Calculated properties

Formula; Space group; System; Functional; Remark; Result; expt.
copper niobium oxide (CuNbO3); P21/c, No. 14; -; MS2; -; theoretical VBM–CBM gap 0.72 eV; CuNbO3 (C2/m): band gap = 2.0 eV
Ru-Ni-Al compound Ru2NiAl; P4/mmm, No. 123; -; DFT-PBEsol; without LO-TO splitting; ω_max(Γ) 365 cm-1; -
hafnium selenide (Hf5Se4); I4/m, No. 87; -; DFT-PBEsol; -; ΔEf -1.03 eV per atom; -
Pb2GeMgTe4; Cmmm; at 4 GPa; DFT-r2SCAN; -; "d_max from Pb to its first coordination shell 3.073 angstrom; volumetric strain -7.339 %"; -
GaB2As2Sb; Imm2; +0.5% biaxial strain in the (100) plane; DFT-HSE06; -; theoretical VBM–CBM gap 0.00 eV; -
CrSeS; P3m1, No. 156; -; rev-vdW-DF2; -; mean atomic volume 18.4 Å³ per atom; -
C12H28NiP2Se4; P21/c, No. 14; 1.5 GPa; DFT (LDA); -; effective mass of electrons 2.06 m_0; -
SbSe2; C2/m; started as C2; SCAN0; -; theoretical VBM–CBM gap 1.89 eV; -
titanium nitride (Ti4N5); I4/m, No. 87; +1.8% shear, axes [110] and [001]; GFN1-xTB (tight binding); -; "E_strain 1.029 meV atom⁻¹; shear stress τ 1.950 GPa"; -
GeBiTe3; R-3, No. 148; -; r²SCAN+D3(BJ); -; hole conductivity effective mass (directional harmonic mean) 0.503 m_0; -
Cs2GeClBr3; Immm, No. 71; (001) plane strained biaxially by -2%; DFT-r2SCAN; -; effective mass of electrons 0.17 m_0; -
Pb2SnTeO4Br2; Amm2, No. 38; -; DFT-HSE06; -; d_max from Te to its first coordination shell 1.993 angstrom; -